Computed values

formula, symmetry, case, theory, result, experiment
Ti2CrIr2CuGa2, P-4m2, P-4m2 order with 33% unlike pairs, r²SCAN, density of states within about 0.4 eV of the Fermi energy 0.628 states/eV per atom; energy relative to the P-4m2 ordering with 100% unlike pairs 158.2 meV atom⁻¹, -
AgHS, Aem2, -, r2SCAN+D3(BJ), lattice parameter a 5.604 angstrom; lattice parameter b 6.462 angstrom; lattice parameter c 5.992 angstrom; theoretical density 4.314 g/cc; mean nearest-neighbour (NN) spacing 1.691 angstrom, -
Ni2Cu, Immm, -, r2SCAN-L, volume 11.0 Å³/atom, -
InVO4-V, -, -, LDA, computed bandgap energy 1.65 eV, -
NiCuSn, Imma, under 4.5 GPa, HSE03, computed bandgap energy 0.00 eV, -
Ta5W3, R32, -1% uniaxial strain along [0001], EAM (force field), "ΔE vs. the undeformed cell 0.938 meV atom⁻¹; uniaxial stress (+ tensile, − compressive) -1.711 GPa", -
Sr2CoZnO2Se2, P3m1, -, HSE, lattice parameter a 4.031 angstrom; lattice parameter c 11.79 angstrom; theoretical density 4.897 g/cc; mean nearest-neighbour (NN) spacing 2.174 angstrom, -
ZnAg3, Pm-3m, -, vdW-DF-cx, c44 61.64 GPa; Poisson's ratio νH in the Hill approximation 0.361; aggregate compressional wave velocity VP 4.025 km/s; transverse acoustic velocity vT in polycrystalline form 1.878 km/s; Debye characteristic temperature from elastic data 248.8 K, -
NbZnGa, P63/mmc, -, r²SCAN, density of states within about 0.2 eV of the Fermi energy 0.735 states/eV per atom, -
UCu2Si2, P4/nmm, -, mBEEF, density of states within about 0.2 eV of the Fermi energy 0.896 states/eV per atom; degree of spin polarisation around EF 65.10 %; maximum spin magnetic moment on a single atom 2.224 μB, "UCu2Si2 (I4/mmm): ordered moment = 2 μB (for U, neutron powder diffraction)"
Li5NBr2, Immm, "+3% (001) biaxial strain, out-of-plane dimension fixed", r²SCAN, ΔE vs. the undeformed cell 6.804 meV atom⁻¹; mean in-plane normal stress in the tension-positive convention 2.248 GPa, -
SnZnSeTe, P21/m, -, LDA, reciprocal of the direction-averaged inverse hole effective mass 0.445 m_e, -